PET-OMat-S (machine-learned potential) predicts that K2YBiTe4 in P2/m has a lowest zone-center optical phonon frequency (negative if imaginary) of 38.61 1/cm.
SevenNet-0 (machine-learned potential) gives Al5P3O3 in #25 (remark: without LO-TO splitting) a maximum zone-center phonon frequency (no LO-TO splitting) of 913 1/cm.
DFT (r2SCAN) gives AgInSn2 in #123 ([100]–[001] shear strain: +4.5%) an average nearest-neighbor distance of 3.087 Å, a d_min(Ag–first shell) of 3.015 Å and a maximum distance from Ag to its first-shell neighbors of 3.304 Å.
DFT (LDA) gives CaPt3Si in I4mm a DOS near EF (about ±0.2 eV) of 0.272 states/eV per atom.
GFN1-xTB (tight binding) gives ordered CoSn0.25Si1.75 in #215 a Debye temperature derived from elastic moduli of 410.2 K.
DFT (LDA) predicts that PtCo2Al in I-4m2 has a net magnetization of 0.63 μB per atom.
DFT (r2SCAN) predicts that ordered Ta0.5Nb0.5Pd2 in #47 has an a of 2.858 Å, a cell length b of 3.877 Å, a lattice parameter c of 8.426 Å, a D_calc of 12.44 g/cm³ and an average nearest-neighbor distance of 2.784 Å.
hybrid DFT (HSE06) gives KPd2P2 in I4/mmm a formation enthalpy of -0.50 eV atom⁻¹.
DFT-PBEsol predicts that ScZr4Zn in Cmmm has a lowest zone-center optical phonon frequency (negative if imaginary) of 66.03 1/cm.
DD-r²SCANH gives Cs2Ti2O5 in #12 a computed direct band gap of 6.533 eV.
SCAN+rVV10 gives Hf2ZrIr6Pt3 in #12 a DOS near EF (about ±0.4 eV) of 0.388 states/eV per atom and a mixing enthalpy with respect to P4/mmm ZrIr2Pt and P4/mmm HfIr2Pt of 0.872 meV/atom.
SCAN gives Cu2HfBr6 in R-3 (remark: doubtful: it includes the strain energy of another functional's geometry) a formation enthalpy of -1.11 eV atom⁻¹.
DFT-PBEsol gives TiNbCu2 in P4/mmm (on the lattice of TiNbZn2) a DOS near EF (about ±0.2 eV) of 1.089 states/eV per atom, a mean magnitude of the group velocity on the Fermi surface of 3.726 10⁵ m/s, an unscreened plasma energy averaged over polarisation directions of 5.910 eV, an unscreened plasma energy in the basal plane of 6.324 eV, a Drude plasma energy ħω_p along the c axis of 4.978 eV and an orientation-averaged ρλ product of 6.445 10⁻¹⁶ Ω m².
MACE-MPA-0 (machine-learned potential) predicts that ZrMoNi2Ge4 in #99 has a mean atomic volume of 15.6 Å^3/atom.
DFT (r2SCAN) gives wurtzite-kesterite Ag2ZnSiS4 ([001] axis strained uniaxially by -3%) a ΔE vs. the undeformed cell of 3.038 meV/atom and a uniaxial stress σ (positive in tension) of -1.498 GPa.
DFT-PBEsol predicts that ilmenite-type NiTiO3 ([0001] axis strained uniaxially by -1.5%) (remark: not the ground state) has a lowest zone-center optical phonon frequency (negative if imaginary) of 197.2 1/cm.
HSE06+D3(BJ) predicts that Sc2SnSe5 in #2 (remark: doubtful: the gap is so narrow that the bands may be crossed or inverted) has a computed direct band gap of 0.743 eV.
MACE-MPA-0 (machine-learned potential) predicts that ordered Mg0.6Zn0.4O in #166 has a mean atomic volume of 9.9 Å^3/atom.
DFT (r2SCAN) gives CoAgSn4 in #123 a formation enthalpy of 0.11 eV atom⁻¹.
DFT (r2SCAN) predicts that Hf2CoN in #63 has a lowest zone-center optical phonon frequency (negative if imaginary) of 28.81 1/cm.
optB88-vdW predicts that SrRh3Zn2 in #191 has a DOS near EF (about ±0.2 eV) of 1.133 states/eV per atom.
When unstrained ZnSe (wurtzite, P63mc) is measured, the band gap is 2.8 eV (0 K, direct). DFT-PBEsol predicts that 2H-ZnSe (ε = +1% along [11-20], all other strain components zero) has a computed direct band gap of 1.226 eV.
hybrid DFT (HSE06) gives ordered Mg0.4Hg0.4Zn0.2S in #160 (biaxial ε∥ = -0.75%, (11-20) plane) a mean atomic volume of 23.2 Å^3/atom.
DFT (r2SCAN) predicts that V4SnO2Se in #187 has a D_calc of 6.871 g/cm³, an average nearest-neighbor distance of 2.227 Å, an a of 3.244 Å, a lattice parameter c of 11.49 Å and a mean O-site bond distance (CN = 6) of 2.053 Å.
r²SCAN+SOC predicts that Cu5Al in P-62m has a DOS near EF (about ±0.2 eV) of 0.278 states/eV per atom.
GFN1-xTB (tight binding) predicts that 3R-MoSe2 (remark: doubtful: it relaxed to a cell whose proportions differ from the given one's by over 8%) has a mean atomic volume of 20.2 Å^3/atom.
rev-vdW-DF2 predicts that Nb3W2Mo4 in #164 has a computed band gap of 0.00 eV.
MACE-MPA-0 (machine-learned potential) predicts that HfW3C2As2 in #156 has a formation enthalpy of -0.26 eV atom⁻¹.
PET-OMat-S (machine-learned potential) predicts that ordered Zn0.5Cd0.5CN2 in #166 (periodic 1/1 multilayer) has a formation enthalpy of -0.02 eV atom⁻¹.
When BeTe (F-43m) is measured, the highest zone-centre phonon is 461 cm⁻¹ (film, Raman scattering). DFT-PBEsol gives wurtzite BeTe (external pressure of 1 GPa) (remark: without LO-TO splitting) a maximum zone-center phonon frequency (no LO-TO splitting) of 520 1/cm.
DFT-PBEsol predicts that ordered ZrSiTe0.5Se0.5 in #99 has a mean atomic volume of 19.5 Å^3/atom.
DFT (r2SCAN) gives Ti2Ru2CN in #44 a DOS near EF (about ±0.2 eV) of 0.572 states/eV per atom, an unscreened plasma energy averaged over polarisation directions of 3.747 eV and an orientation-averaged ρλ product of 11.72 10⁻¹⁶ Ω m².